DFT (r2SCAN) run on greenockite (cadmium monosulfide) finished: isotropic shear modulus μ (Hill approximation) = 16.88 GPa, Hill Young's modulus EH = 46.32 GPa, second-order elastic constant C11 = 84.25 GPa, second-order elastic constant C12 = 51.88 GPa, second-order elastic constant C13 = 44.64 GPa; vs lab value: shear modulus = 15 GPa (hexagonal, polycrystal, 293 K), Young's modulus = 42 GPa (hexagonal, 293 K, polycrystal average from single-crystal data), C11 = 90.7 GPa, C12 = 53.34 GPa, C13 = 47.3 GPa
PET-OMat-S (machine-learned potential) run on W₂Co₃Ni₃ in #47 finished: isotropic shear modulus μ (Hill approximation) = 100.7 GPa, Hill Young's modulus EH = 266.1 GPa
MACE-MPA-0 (machine-learned potential) run on ScYAl₂O₆ in #164 finished: isotropic shear modulus μ (Hill approximation) = 85.93 GPa, Hill Young's modulus EH = 221.3 GPa, second-order elastic constant C11 = 252.6 GPa, second-order elastic constant C12 = 121.0 GPa, second-order elastic constant C13 = 138.4 GPa, second-order elastic constant C33 = 263.7 GPa
PET-OMat-S (machine-learned potential) run on Pd in Fm-3m finished: isotropic shear modulus μ (Hill approximation) = 36.21 GPa, Hill Young's modulus EH = 101.0 GPa, second-order elastic constant C11 = 178.4 GPa, second-order elastic constant C12 = 149.6 GPa, second-order elastic constant C44 = 65.79 GPa; vs lab value: shear modulus = 50 GPa, Young's modulus = 124 GPa (298 K), C11 = 227 GPa (single crystal), C12 = 176 GPa (cubic, single crystal, 298 K, adiabatic), C44 = 71.73 GPa (fcc, single crystal, 300 K, adiabatic)
DFT-PBEsol run on LaAgSb₂ in #129 finished: isotropic shear modulus μ (Hill approximation) = 35.41 GPa, Hill Young's modulus EH = 91.00 GPa, second-order elastic constant C11 = 120.5 GPa, second-order elastic constant C12 = 56.90 GPa, second-order elastic constant C13 = 53.21 GPa, second-order elastic constant C33 = 81.47 GPa
MEAM (force field) run on fcc elemental magnesium finished: isotropic shear modulus μ (Hill approximation) = 18.29 GPa, Hill Young's modulus EH = 47.07 GPa, second-order elastic constant C11 = 52.04 GPa, second-order elastic constant C12 = 29.14 GPa, second-order elastic constant C44 = 25.03 GPa, νH = 0.287; vs lab value: Mg (P63/mmc): Young's modulus = 45 GPa (soft), Poisson's ratio = 0.291; Mg (hcp, P63/mmc): shear modulus = 17 GPa
PBE+D3(BJ) run on InSbSe2Te in R3m finished: isotropic shear modulus μ (Hill approximation) = 14.05 GPa, Hill Young's modulus EH = 37.51 GPa, second-order elastic constant C11 = 78.71 GPa, second-order elastic constant C12 = 35.01 GPa, second-order elastic constant C13 = 24.98 GPa
DFT-PBE run on Pb₄S₂SeTe in #10 finished: isotropic shear modulus μ (Hill approximation) = 26.99 GPa, Hill Young's modulus EH = 67.96 GPa, νH = 0.259, longitudinal wave velocity of the polycrystalline aggregate = 3.293 km/s, polycrystalline transverse sound velocity = 1.878 km/s
PET-OMat-S (machine-learned potential) run on RbP₂BiSe₆ in #4 finished: isotropic shear modulus μ (Hill approximation) = 5.25 GPa, Hill Young's modulus EH = 13.83 GPa, νH = 0.316, longitudinal wave velocity of the polycrystalline aggregate = 2.086 km/s, polycrystalline transverse sound velocity = 1.081 km/s, θD^el = 115.1 K
SevenNet-l3i5+D3(BJ) (machine-learned potential) run on CeCuSiH in #164 finished: isotropic shear modulus μ (Hill approximation) = 44.69 GPa, Hill Young's modulus EH = 118.1 GPa, second-order elastic constant C11 = 196.0 GPa, second-order elastic constant C12 = 92.23 GPa, second-order elastic constant C13 = 83.54 GPa, second-order elastic constant C33 = 119.9 GPa
PET-MAD-S 1.6 (machine-learned potential) run on HfWCSi in #160 finished: isotropic shear modulus μ (Hill approximation) = 90.19 GPa, Hill Young's modulus EH = 235.1 GPa, second-order elastic constant C11 = 298.1 GPa, second-order elastic constant C12 = 115.0 GPa, second-order elastic constant C13 = 150.5 GPa, second-order elastic constant C33 = 391.2 GPa
GFN1-xTB (tight binding) run on B1 aluminium arsenide finished: isotropic shear modulus μ (Hill approximation) = 35.39 GPa, Hill Young's modulus EH = 93.90 GPa, ΔE relative to the ZB phase = -84.52 meV atom⁻¹; vs lab value: AlAs (F-43m): shear modulus = 42.4 GPa, Young's modulus = 116 GPa
PET-MAD-S 1.6+D3(BJ) (machine-learned potential) run on BiSbSeTe₂ in #8 finished: isotropic shear modulus μ (Hill approximation) = 16.69 GPa, Hill Young's modulus EH = 42.26 GPa
PET-OMAD-S (machine-learned potential) run on Ti₃HfCN₃ in #160 finished: isotropic shear modulus μ (Hill approximation) = 165.6 GPa, Hill Young's modulus EH = 406.9 GPa, second-order elastic constant C11 = 453.4 GPa, second-order elastic constant C12 = 120.5 GPa, second-order elastic constant C13 = 165.8 GPa, second-order elastic constant C33 = 435.8 GPa
DFT-PBEsol run on ScAl₃O₆ in #146 finished: isotropic shear modulus μ (Hill approximation) = 120.0 GPa, Hill Young's modulus EH = 304.4 GPa, second-order elastic constant C11 = 411.6 GPa, second-order elastic constant C12 = 172.0 GPa, second-order elastic constant C13 = 115.9 GPa
PET-OMat-S (machine-learned potential) run on β-AuMn (remark: not the ground state) finished: isotropic shear modulus μ (Hill approximation) = 27.67 GPa, Hill Young's modulus EH = 76.28 GPa, second-order elastic constant C11 = 113.0 GPa, second-order elastic constant C12 = 100.2 GPa, second-order elastic constant C44 = 64.69 GPa, νH = 0.378
MACE-MPA-0 (machine-learned potential) run on Zr2HfSnTe8 in P2/m finished: isotropic shear modulus μ (Hill approximation) = 7.75 GPa, Hill Young's modulus EH = 18.54 GPa
DFT-PBEsol run on aluminium nitride (AlN) in #225 finished: isotropic shear modulus μ (Hill approximation) = 233.1 GPa, Hill Young's modulus EH = 540.5 GPa, energy difference ΔE with respect to the wurtzite phase = 92.80 meV atom⁻¹, νH = 0.159, longitudinal wave velocity of the polycrystalline aggregate = 11.82 km/s; vs lab value: AlN (P63mc): shear modulus = 130 GPa, Poisson's ratio = 0.237 (isotropic average of measured elastic constants), longitudinal speed of sound = 11 km/s; AlN (hexagonal, P63mc): Young's modulus = 308 GPa (ceramic)
PET-OMat-S (machine-learned potential) run on FePdNi2 in P4/mmm finished: isotropic shear modulus μ (Hill approximation) = 83.75 GPa, Hill Young's modulus EH = 215.4 GPa, second-order elastic constant C11 = 238.3 GPa, second-order elastic constant C12 = 132.2 GPa, second-order elastic constant C13 = 133.8 GPa, second-order elastic constant C33 = 231.4 GPa
optB86b-vdW run on AuCu3-type ScGa₃ finished: isotropic shear modulus μ (Hill approximation) = 39.26 GPa, Hill Young's modulus EH = 100.7 GPa, second-order elastic constant C11 = 135.9 GPa, second-order elastic constant C12 = 48.02 GPa, second-order elastic constant C44 = 36.41 GPa, νH = 0.283
MACE-MPA-0 (machine-learned potential) run on Ag12Sn3Sb in Pmm2 finished: isotropic shear modulus μ (Hill approximation) = 18.42 GPa, Hill Young's modulus EH = 50.51 GPa, νH = 0.371, longitudinal wave velocity of the polycrystalline aggregate = 3.097 km/s, polycrystalline transverse sound velocity = 1.402 km/s, θD^el = 174.4 K
PET-OMat-S (machine-learned potential) run on B₂NP in #156 finished: isotropic shear modulus μ (Hill approximation) = 179.3 GPa, Hill Young's modulus EH = 418.4 GPa, second-order elastic constant C11 = 424.3 GPa, second-order elastic constant C12 = 75.97 GPa, second-order elastic constant C13 = 75.18 GPa, second-order elastic constant C33 = 603.0 GPa
PET-OMat-S (machine-learned potential) run on CdAc₄HgGe₂ in #166 finished: isotropic shear modulus μ (Hill approximation) = 13.70 GPa, Hill Young's modulus EH = 37.41 GPa, second-order elastic constant C11 = 67.27 GPa, second-order elastic constant C12 = 37.64 GPa, second-order elastic constant C13 = 34.31 GPa, second-order elastic constant C33 = 70.56 GPa
MACE-MPA-0 (machine-learned potential) run on titanium orthosilicate (TiSiO₄) in #166 finished: isotropic shear modulus μ (Hill approximation) = 27.21 GPa, Hill Young's modulus EH = 75.44 GPa, second-order elastic constant C11 = 144.1 GPa, second-order elastic constant C12 = 81.46 GPa, second-order elastic constant C13 = 86.76 GPa, second-order elastic constant C33 = 214.2 GPa
PET-OMat-S (machine-learned potential) run on BaSrBiCl in P4/mmm finished: isotropic shear modulus μ (Hill approximation) = 13.95 GPa, Hill Young's modulus EH = 35.31 GPa, second-order elastic constant C11 = 42.74 GPa, second-order elastic constant C12 = 24.44 GPa, second-order elastic constant C13 = 6.53 GPa, second-order elastic constant C33 = 66.02 GPa
DFT-PBEsol run on LaAlS₃ in #119, with the lattice vectors of LaAlSe₃ finished: isotropic shear modulus μ (Hill approximation) = 22.06 GPa, Hill Young's modulus EH = 55.35 GPa, second-order elastic constant C11 = 89.54 GPa, second-order elastic constant C12 = 26.83 GPa, second-order elastic constant C13 = 9.60 GPa
PET-OMat-S (machine-learned potential) run on NiAg₃ in #221 finished: isotropic shear modulus μ (Hill approximation) = 31.46 GPa, Hill Young's modulus EH = 86.04 GPa, second-order elastic constant C11 = 128.4 GPa, second-order elastic constant C12 = 97.89 GPa, second-order elastic constant C44 = 50.85 GPa, νH = 0.367
PET-OMat-S (machine-learned potential) run on Pd₃Ni₅Si₈ in #8 finished: isotropic shear modulus μ (Hill approximation) = 58.49 GPa, Hill Young's modulus EH = 155.7 GPa
DFT-PBEsol run on cubic PbHfO3 in Pm-3m finished: isotropic shear modulus μ (Hill approximation) = 96.94 GPa, Hill Young's modulus EH = 247.8 GPa, second-order elastic constant C11 = 365.6 GPa, second-order elastic constant C12 = 96.03 GPa, second-order elastic constant C44 = 77.55 GPa
MACE-MPA-0 (machine-learned potential) run on PtNi3GeSi3 in Pm finished: isotropic shear modulus μ (Hill approximation) = 67.98 GPa, Hill Young's modulus EH = 178.4 GPa, νH = 0.312, longitudinal wave velocity of the polycrystalline aggregate = 5.499 km/s, polycrystalline transverse sound velocity = 2.875 km/s, θD^el = 403.9 K
PET-OMat-S (machine-learned potential) run on Ba₂Ca₃As₂O₂ in #139 finished: isotropic shear modulus μ (Hill approximation) = 26.57 GPa, Hill Young's modulus EH = 66.06 GPa, second-order elastic constant C11 = 95.76 GPa, second-order elastic constant C12 = 40.70 GPa, second-order elastic constant C13 = 18.22 GPa, second-order elastic constant C33 = 59.00 GPa
PET-MAD-S 1.6 (machine-learned potential) run on MgCd₅Se₅Te in #8 finished: isotropic shear modulus μ (Hill approximation) = 15.63 GPa, Hill Young's modulus EH = 42.06 GPa, νH = 0.346, longitudinal wave velocity of the polycrystalline aggregate = 3.562 km/s, polycrystalline transverse sound velocity = 1.730 km/s, θD^el = 187.6 K